According to hybrid DFT (HSE06), CoGa4Ru2Sc(11-20) (#166) (4.2 Å film) (remark: doubtful: it includes the strain energy of another functional's geometry) has an E_surf of 1.07 J/m^2. According to hybrid DFT (HSE06), Au3Y (#59) has a formation energy from the elements of -0.73 eV per atom. According to MACE-MPA-0 (machine-learned potential), MgMn2Rh3 (#123) has a stiffness matrix element C44 of 90.57 GPa, a VRH Poisson's ratio of 0.294, an aggregate compressional wave velocity VP of 5.445 km s⁻¹, a polycrystalline transverse sound velocity of 2.939 km s⁻¹ and a θD from the mean sound velocity of 400.9 K. According to DFT (PBEsol), a neutral Ga vacancy (site 2 of 5) in Sr2MgGa7 (P-4m2) (30-atom cell) (remark: doubtful: it relaxed to a cell whose proportions differ from the given one's by over 8%) has a D(E) averaged from about 0.4 eV below to about 0.4 eV above EF of 0.308 states/eV per atom. At the DFT (PBEsol) level, a Se dopant on a Cl site in Ba2ClH2IO2 (#156) (1 in 4) shows a calculated widest band gap in the vicinity of the Fermi level of 3.630 eV and a calculated occupied-unoccupied gap of 0.000 eV. According to PET-MAD-S 1.6 (machine-learned potential), a neutral vacant Sc site (site 2 of 3) in MoN4Sc3 (#13) (32-atom cell, from the pure elements) has a defect formation enthalpy ΔHf of 5.14 eV. At the hybrid DFT (HSE06) level, P substituting for Se (next to 3 Mg and 1 Zn) in MgCd2ZnSe4 (P3m1) (1 in 16) shows a calculated widest band gap in the vicinity of the Fermi level of 1.672 eV, a calculated occupied-unoccupied gap of 0.000 eV, a cell spin magnetic moment of 1 Bohr magnetons and a maximum local spin moment of 0.270 Bohr magnetons. According to hybrid DFT (HSE06), a S dopant on a N site (next to 4 Cr, 1 Mo and 1 Ta) in CrMo2N2Ta (#99) (1 in 8) (remark: doubtful) has a cell spin magnetic moment of 9.831 Bohr magnetons and a maximum local spin moment of 2.991 Bohr magnetons. At the DFT (PBEsol) level, a neutral vacant Au site (next to 10 Au and 2 Ca) in Au7Ca (#225) (32-atom cell, Au-rich) shows a defect formation enthalpy ΔHf of 0.53 eV. According to optB88-vdW, a Mo dopant on a Pt site in Al3Pt2 (#164) (1 in 18) has a D(E) averaged from about 0.4 eV below to about 0.4 eV above EF of 0.282 states/eV per atom. At the DFT (PBEsol) level, a neutral In vacancy in Rh2NiInB (P4/mmm) (30-atom cell, from the pure elements) shows a defect formation enthalpy ΔHf of 4.00 eV. According to DFT (r2SCAN), rock salt CeO(110) (12.2 Å film) has a vacuum work function of 2.51 eV. At the DFT (r2SCAN) level, a two-dimensional crystal of GeSSe shows an a of 3.527 Å, a b-axis length of 3.635 Å and a vertical distance between the top and bottom atoms of 2.915 Å. At the DFT (r2SCAN) level, a (100)-cut slab of CdHgS2 (about 10 Å thick ({110} on the underlying cubic axes), with Se for the outermost S) shows a calculated lowest direct band-gap energy E_dir of 1.127 eV. At the DFT (PBEsol) level, CdGe4O2S12Sr4Zn (#81) shows a CBM effective mass of 0.26 mₑ. At the DFT-LDA level, ScSnTe(100) (#129) (10.1 Å film) shows a D(E) averaged from about 0.2 eV below to about 0.2 eV above EF of 0.593 states/eV per atom. At the hybrid DFT (HSE06) level, the (100) surface of Zr2AuAl2 (P4/mbm) (19.7 Å film) shows a calculated E_gap of 0.00 eV. At the WC level, CdHg2S3(100) (#44) (10.4 Å film) (remark: doubtful: it includes the strain energy of another functional's geometry) shows an E_surf of 0.37 J/m^2. According to DFT (PBEsol), B2BeMg2Rh5 (#127) has an a of 9.113 Å and a c-axis length of 2.852 Å. According to DFT (r2SCAN), a neutral vacant K site (site 1 of 2) in Br4K2Zn (#11) (28-atom cell, from the pure elements) has a defect formation enthalpy ΔHf of 5.15 eV. According to DFT (PBEsol), neutral antisite W on the Ta sublattice (12-fold site) in NbTa2W5 (#25) (32-atom cell, from the pure elements) has a defect formation enthalpy ΔHf of -0.16 eV. According to MVS, N2TaY(010) (#62) (8.0 Å film) has a D(E) averaged from about 0.2 eV below to about 0.2 eV above EF of 0.331 states/eV per atom. According to DFT (r2SCAN), BBi2Pd6 (#225) has a formation energy from the elements of -0.23 eV per atom. According to rev-vdW-DF2, a neutral Hg vacancy (site 3 of 3) in Cd2Hg3S3Se2 (Imm2) (30-atom cell, from the pure elements) (remark: doubtful: it includes the strain energy of another functional's geometry) has a defect formation enthalpy ΔHf of 2.09 eV. According to DFT (r2SCAN), a Pb dopant on a Bi site in AgBiF4 (#109) (1 in 4) has an a of 7.608 Å, a c-axis length of 7.436 Å, an average distance from the impurity site to the 6 nearest atoms of 2.452 Å and a ΔV_atom/V_atom of -2.032 %. According to DFT (r2SCAN), a neutral Ge interstitial in C3Ge2Si3 (#38) (32-atom cell, from the pure elements) (remark: doubtful: it includes the strain energy of another functional's geometry) has a defect formation enthalpy ΔHf of 4.37 eV. At the r2SCAN+SOC level, AgAl5 (#164) shows a volume per atom of 16.1 Å3/atom. According to DFT (PBEsol), Cl4Cu2KLi (#23) (remark: without LO-TO splitting) has an ω_max(Γ) of 377 cm⁻¹. At the DFT (PBEsol) level, BaRh2Si2(010) (#14) (13.3 Å film) shows a D(E) averaged from about 0.2 eV below to about 0.2 eV above EF of 0.428 states/eV per atom. At the TM level, an Ag dopant on a Ni site in AsHf2NiP (#194) (1 in 6) shows a D(E) averaged from about 0.4 eV below to about 0.4 eV above EF of 0.294 states/eV per atom. According to PET-OMat-S (machine-learned potential), Ni2SiSr(100) (#59) (6.0 Å film) has an E_surf of 1.17 J/m^2. At the MACE-MPA-0+D3(BJ) (machine-learned potential) level, fergusonite O4TaY (#15) shows a formation energy from the elements of -3.48 eV per atom. Experimentally, O4TaY (C2/c) has a formation enthalpy of -2067 kJ/mol, or -3.571 eV/atom (powder, 298 K, oxide melt solution calorimetry).